Computed values

We ran r²SCAN on AsRhZr [Pnma] and found that its states at the Fermi level is 0.073 per eV per atom.
When magnesium tellurite [Pnma] is calculated with r²SCAN, the bulk modulus is 94 GPa.
As measured, Fe(SCN)2 (C2/m) has a band gap of 3.2 eV (powder, diffuse reflectance). When iron(II) thiocyanate [C2/m] is calculated with HSE, the calculated band gap is 2.9 eV.
When Al4Sc3Zn2 [C2/m] is calculated with r²SCAN, the energy of formation is -0.5 eV per atom.
We ran r²SCAN on AsP2Se3Y6 [C2/m] and found that its states at the Fermi level is 0.33 per eV per atom.
When Cu4F7Tl [Immm] is calculated with HSE, the calculated band gap is 0.0 eV.
We ran r²SCAN+rVV10 on Rb4NaCe3Te8 [R-3m] and found that its log moment slope with log volume is 0.57 and its hydrostatic bulk modulus is 26.4 GPa.
When BaLa2Mg [P4mm] is calculated with r²SCAN, the plasma frequency is 2.55 eV, the rms Fermi velocity is 3.35 ×10⁵ m/s, the resistivity times mean free path is 26.7 ×10⁻¹⁶ Ω m², the lowest plasma frequency is 2.41 eV, the highest plasma frequency is 2.61 eV and the resistivity times mean free path along best axis is 24.8 ×10⁻¹⁶ Ω m².